Simulation summary

Formula & Symmetry & Case & expt. & Method & Result \\
\hline
diantimony tritelluride (Sb2Te3) & #166 & freestanding sheet, 3L & - & DFT (LDA) & electron affinity 4.6 eV \\
NaAuPb & Fmmm & (110) surface, 4.9 Å film & - & optB88-vdW & calculated band gap 0.0 eV \\
ordered Mg0.25Zn0.75O & #38 & - & Mg0.25Zn0.75O (alloy, wurtzite, P63mc): band gap 3.8 eV (film, 300 K, optical absorption) & PBEsol+D3(BJ) & calculated band gap 1.2 eV \\
ordered Na0.5Li0.5NbO3 & #146 & neutral vacant Li site (Va(Li)), 40-atom host supercell, chemical potentials taken from the elemental phases & - & PET-OMat-S (machine-learned potential) & formation energy 3.9 eV \\